{"formula": "Sn4S5Se3", "sg": "R3m, No. 160", "case": "(0001) biaxial strain, ε = +0.8%", "xc": "HSE06@PBE", "calculated minimum direct band gap [eV]": 1.319, "measured": "unstrained SnS1.25Se0.75 (alloy, P-3m1): optical gap = 1.71 eV (300 K, piezoreflectance)"}
{"formula": "MgAl2SiO6", "sg": "P-3m1, No. 164", "case": "(0001) biaxial strain, ε = -1.5%", "xc": "GW (G0W0 from PBEsol)", "calculated minimum direct band gap [eV]": 4.561}
{"formula": "Y2InN3", "sg": "P-3m1", "case": "on the lattice of Sc2InN3", "xc": "HSE", "calculated minimum direct band gap [eV]": 2.799}
{"formula": "ZrTiN2I2", "sg": "Pmm2", "case": "-2.4% uniaxial strain along [100]", "xc": "PBE+D2", "calculated minimum direct band gap [eV]": 0.278}